revPBE run on WC-type tungsten mononitride, ε_biax = -0.5% in the (11-20) plane finished: DOS within ~0.2 eV of E_F = 0.522 states/eV per atom, mean Fermi velocity ⟨v_F⟩ = 6.923 10⁵ m/s, strain energy = 1.173 meV per atom, mean in-plane stress σ_∥ (positive = tensile) = -3.740 GPa
DFT-r2SCAN run on CaCu5 in P6/mmm, on the lattice of CaZn5 finished: DOS within ~0.2 eV of E_F = 0.403 states/eV per atom
DFT (LDA) run on VMnAl2B2 in Amm2, +2% biaxial strain in the (001) plane finished: DOS within ~0.2 eV of E_F = 0.378 states/eV per atom, spin polarisation near the Fermi level = 11.25 %, largest atomic spin magnetic moment = 1.337 μ_B
DFT-r2SCAN run on SnSiSe4 in F-43m, No. 216 finished: DOS within ~0.2 eV of E_F = 1.353 states/eV per atom
PW91 run on MnNbAs2 in P-3m1, No. 164, +2% biaxial strain in (0001), no Poisson relaxation finished: DOS within ~0.2 eV of E_F = 0.726 states/eV per atom, mean Fermi velocity ⟨v_F⟩ = 2.977 10⁵ m/s, spin polarisation near the Fermi level = -28.07 %, largest atomic spin magnetic moment = 2.460 μ_B
PW91 run on TaTi3Si4 in Pmmm, No. 47, uniaxially strained by +1% along [001] finished: DOS within ~0.2 eV of E_F = 0.553 states/eV per atom
DFT-PBEsol run on LiHg3O2 in R-3m, No. 166 finished: DOS within ~0.2 eV of E_F = 0.240 states/eV per atom
rev-vdW-DF2 run on PbGe in F-43m, No. 216, at the lattice parameters of SnGe finished: DOS within ~0.2 eV of E_F = 0.132 states/eV per atom
DFT (LDA) run on TaSi4C5 in R3m, No. 160 finished: DOS within ~0.2 eV of E_F = 0.284 states/eV per atom
optB88-vdW run on Ti3Co3Ge2Si in P-6, No. 174, at 12 GPa finished: DOS within ~0.2 eV of E_F = 0.754 states/eV per atom
DFT-PBE run on WPtS4 in P2/m, No. 10, at 6 GPa finished: DOS within ~0.2 eV of E_F = 0.473 states/eV per atom
revPBE run on MoFe2Al in Fm-3m, No. 225 (remark: not the ground state) finished: DOS within ~0.2 eV of E_F = 0.918 states/eV per atom, mean Fermi velocity ⟨v_F⟩ = 1.757 10⁵ m/s, spin polarisation near the Fermi level = 85.18 %, shear modulus (VRH average) = 68.24 GPa, isotropic Young's modulus in the Voigt–Reuss–Hill (VRH) scheme = 185.2 GPa, stiffness matrix element C11 = 256.1 GPa
DFT-PBE run on rock-salt YTe in Fm-3m finished: DOS within ~0.2 eV of E_F = 0.588 states/eV per atom, mean Fermi velocity ⟨v_F⟩ = 7.806 10⁵ m/s
DFT (LDA) run on Sr2MoMnO6 in P4/mmm finished: DOS within ~0.2 eV of E_F = 0.264 states/eV per atom, spin polarisation near the Fermi level = -1.70 %, largest atomic spin magnetic moment = 2.425 μ_B; vs experimental value: Sr2MoMnO6 (P21/c): ordered moment = 4.17 μB (for Mn, 1.8 K, neutron powder diffraction)
MS2 run on PdNiGeSi in Pm, No. 6 finished: DOS within ~0.2 eV of E_F = 0.258 states/eV per atom
DFT-r2SCAN run on TiTaPtZn in P4mm, No. 99 finished: DOS within ~0.2 eV of E_F = 0.888 states/eV per atom, mean Fermi velocity ⟨v_F⟩ = 3.815 10⁵ m/s
DFT-PBE run on Ta2Se5 in C2/m, No. 12 (remark: doubtful) finished: DOS within ~0.2 eV of E_F = 0.129 states/eV per atom
DFT-PBE run on CoNiSn in P3m1, No. 156 finished: DOS within ~0.2 eV of E_F = 0.825 states/eV per atom, spin polarisation near the Fermi level = -22.48 %, largest atomic spin magnetic moment = 0.766 μ_B
DFT-r2SCAN run on Sr2ZrFeO6 in Fm-3m, +1.6% uniaxial strain along [110] finished: DOS within ~0.2 eV of E_F = 0.337 states/eV per atom, spin polarisation near the Fermi level = -99.99 %, largest atomic spin magnetic moment = 1.786 μ_B
DFT-PBE run on Sr2TiTaO6 in P4/mmm, No. 123 finished: DOS within ~0.2 eV of E_F = 0.226 states/eV per atom
DFT-PBE run on Sr2ZrNbO6 in P4/mmm, No. 123 finished: DOS within ~0.2 eV of E_F = 0.229 states/eV per atom
DFT-PBEsol run on BaCaSb4 in Pm, -2% biaxial strain in the (100) plane finished: DOS within ~0.2 eV of E_F = 0.269 states/eV per atom, strain energy = 4.783 meV per atom, mean in-plane stress σ_∥ (positive = tensile) = -1.249 GPa
WC run on LiZrNbAg in Pmm2, +2% biaxial strain in the (100) plane, other dimensions held finished: DOS within ~0.2 eV of E_F = 1.016 states/eV per atom
revPBE run on TiPtIr2Si4 in Pm, at 10 GPa finished: DOS within ~0.2 eV of E_F = 0.450 states/eV per atom